Crystal  Symmetry  Case  Functional  Result  expt.
BaZn<sub>2</sub>F<sub>6</sub>  C2/m, #12  -  a learned potential, on slabs that it relaxed and DFT didn't  mean surface energy of the equilibrium shape, from slabs that a learned potential relaxed and DFT didn't 0.43 J/m²; share of the equilibrium shape on its main form of face, from slabs that a learned potential relaxed and DFT didn't 45 %; flatness of the equilibrium shape, from slabs that a learned potential relaxed and DFT didn't 1.03; elongation of the equilibrium shape, from slabs that a learned potential relaxed and DFT didn't 1.63; sphericity of the equilibrium shape, from slabs that a learned potential relaxed and DFT didn't 0.87  -
Th(NH<sub>2</sub>)N  P2<sub>1</sub>, #4  -  r2SCAN+rVV10  formation energy -1.1 eV/atom  -
La<sub>3</sub>Ga  Pm-3m, #221  -  PBE  formation energy -0.3 eV/atom  -
LuNi<sub>4</sub>Sn  F-43m, #216  -  PBE  volume 14 Å³/atom  volume = 14.18 Å³/atom (diffraction)
CaMgSi<sub>2</sub>O<sub>6</sub>  P1, #1  -  r²SCAN  density 2.98 g/cm³; cohesive energy 6.16 eV/atom  CaMgSi2O6 (diopside, C2/c): density = 3.277 g/cm³ (298 K, X-ray diffraction)
Sc<sub>2</sub>Ag  Pnma, #62  (100) face  r²SCAN  surface energy 1.4 J/m2  -
Sr<sub>2</sub>PdAu  Fm-3m, #225  -  r²SCAN  magnetic moment 0.0 μB/atom  -
LaCo2As2  I4/mmm  -  r²SCAN  density 7.82 g/cm³; energy above competing phases 59 meV/atom; cohesive energy 4.58 eV/atom; states at Fermi level 0.52 per eV per atom  -
ZrCl  R-3m  -  r2SCAN+rVV10  formation energy -1.6 eV/atom  formation enthalpy = -63 kcal/mol (single crystal, 298.15 K)
CeHfRe4(0001) slab  P-3m1  same facet, different termination  PBE  surface energy 2.0 J/m2  -
PaUAs<sub>4</sub>  P2<sub>1</sub>/m, #11  -  r²SCAN  density 9.46 g/cm³; energy above competing phases 62 meV/atom; cohesive energy 4.80 eV/atom; states at Fermi level 0.37 per eV per atom  -
cubic AlP  -  -  r²SCAN  volume 21 Å³/atom  -
LiCuSnF<sub>6</sub>  P312, #149  -  r²SCAN  density 4.73 g/cm³; energy above competing phases 85 meV/atom; cohesive energy 4.02 eV/atom; states at Fermi level 0.10 per eV per atom  -
Mg2Cu2ZnGe  C2/m  -  r²SCAN  magnetic moment 0.0 μB/atom  -
delafossite AgScO2  R-3m  (01-12) surface  r2SCAN+rVV10  ionization potential 5.5 eV  -
ordered Cd<sub>0.6</sub>Zn<sub>0.4</sub>S  C2, #5  -  r2SCAN+rVV10  volume 23 Å³/atom  -